Simulation summary

Compound & Symmetry & Functional & Average volume per atom [Å^3/atom] & measured \\
\hline
Ra2TeSe & R-3m & r2SCAN+rVV10 & 43.1 & - \\
W2Os2Ir & Cmcm & r2SCAN & 14.8 & - \\
tetragonal bismuth(III) oxyiodide & - & r2SCAN+rVV10 & 24.5 & volume = 24.16 Å³/atom (diffraction) \\
TlCdCl3 & Cmcm & r2SCAN+rVV10 & 25.8 & TlCdCl3 (Pnma): volume = 26.44 Å³/atom (diffraction) \\
Pm$_2$SnI$_2$ (promethium tin iodide) & R$\bar{3}$m & r2SCAN+rVV10 & 37.1 & - \\
Ca$_4$Rh$_3$H$_{12}$ (calcium rhodium hydride) & Im$\bar{3}$m & r2SCAN+rVV10 & 10.0 & - \\
MgRhAs (magnesium rhodium arsenide) & Pnma & r2SCAN & 16.2 & - \\
2H-AuAlO$_2$ & - & r2SCAN+rVV10 & 11.0 & - \\
orthorhombic caustic soda & - & r2SCAN & 10.5 & NaOH (P21/m): volume = 10.98 Å³/atom (diffraction) \\
intermetallic Ca$_2$Pt & Pnnm & PBE & 31.8 & - \\
ErSF & P4/nmm & r2SCAN & 15.6 & volume = 15.94 Å³/atom (diffraction) \\
CsLaSe$_2$ (cesium lanthanum selenide) & R$\bar{3}$m & r2SCAN+rVV10 & 35.7 & - \\
platinum digermanide & Pnnm & r2SCAN & 17.7 & volume = 17.39 Å³/atom (diffraction) \\
CuGa2AsS2 & I-4m2 & r2SCAN & 20.0 & - \\
CsLuO$_2$ (cesium lutetium oxide) & Pna2$_1$ & r2SCAN+rVV10 & 22.4 & - \\
AcInSi & Imma & r2SCAN & 27.7 & - \\
Cd$_3$I$_2$ (cadmium iodide) & P$\bar{3}$m1 & r2SCAN+rVV10 & 37.4 & - \\
TcPt$_3$B (technetium platinum boride) & P3m1 & r2SCAN & 13.4 & - \\
intermetallic CaGa$_4$ & C2/m & r2SCAN & 19.9 & - \\
intermetallic Nb$_4$Ni$_7$Al$_4$ & P$\bar{4}$3m & r2SCAN & 13.7 & - \\
Rh$_6$Sn$_5$B$_2$ (rhodium tin boride) & P$\bar{6}$2m & r2SCAN & 16.2 & volume = 15.92 Å³/atom (diffraction) \\
HfTeS & Pnma & r2SCAN & 28.6 & - \\
uranyl metavanadate & C2/m & r2SCAN+rVV10 & 11.8 & UV2O8 (Pnma): volume = 15.90 Å³/atom (diffraction) \\
RbSc(HPO3)2 & P-3m1 & r2SCAN & 15.6 & - \\